Calculated properties

Compound	Symmetry	Functional	Result	measured
Mg3 P4 Po1 Sn2	P1, No. 1	r2SCANh	mean atomic volume 26.8 Å³ per atom	-
ordered Mg$_{0.5}$Zn$_{0.5}$O	I4$_1$/amd, No. 141	DFT-PBE	mean atomic volume 9.9 Å³ per atom	-
manganese tribromide (MnBr$_3$)	R$\bar{3}$c, No. 167	r2SCAN+rVV10	maximum atomic magnetic moment μ$_{max}$ 3.92 Bohr magnetons; saturation magnetisation μ_0M_s 0.46 T; absolute DOS spin polarization at E$_F$ 100 %; energy of the lowest non-ferromagnetic order relative to the ferromagnetic state 32 meV per magnetic atom	-
Fr1 O7 V2 Y1	R3m, No. 160	DFT (r2SCAN)	heat of formation -2.91 eV/atom	-
lithium antimonate (LiSbO$_3$)	R$\bar{3}$, No. 148	optB86b-vdW	mean atomic volume 11.5 Å³ per atom	LiSbO3 (Pnna): volume 10.78 Å³/atom (diffraction)
B1 silicon carbide	-	hybrid DFT (HSE06)	computed VBM–CBM gap 0.00 eV	SiC (hexagonal, P63mc): band gap 2.86 eV (single crystal)
NiMnCr2O6	R3	DFT (r2SCAN)	density ρ 5.51 g/cc; energy relative to competing phases 30 meV/atom; atomisation energy per atom 5.25 eV/atom	-
uranium nitride bromide (UNBr)	P4/nmm, No. 129	HSE06+D3	computed minimum vertical gap between the valence and conduction bands 1.09 eV; density ρ 9.82 g/cc	-
Al3 Mn1 Rh4	Im$\bar{3}$m, No. 229	DFT-PBE	heat of formation -0.88 eV/atom	-
CuH2F4	P21/c	DFT (r2SCAN)	mean atomic volume 9.7 Å³ per atom	-
LiFeSiO4	Pc	r2SCAN+U	density ρ 3.10 g/cc; energy relative to competing phases 81 meV/atom	-
rocksalt silver bromide	-	AFQMC on cohesion (against r2SCAN+rVV10)	AFQMC correction to E$_{coh}$ -0.12 eV/atom	-
Gd2 Te4 Zn1	Fd$\bar{3}$m, No. 227	DFT (r2SCAN)	heat of formation -1.29 eV/atom	-
B6 Ca1 Np2	Cmmm, No. 65	DFT (r2SCAN)	density ρ 8.99 g/cc; atomisation energy per atom 5.69 eV/atom; electronic density of states at the Fermi level N(E$_F$) 0.547 per eV per atom	-
BaZrWO6	P6322	hybrid DFT (HSE06)	computed VBM–CBM gap 4.86 eV	-
Mn3 Os1	Immm, No. 71	DFT (r2SCAN)	mean atomic volume 13.8 Å³ per atom	-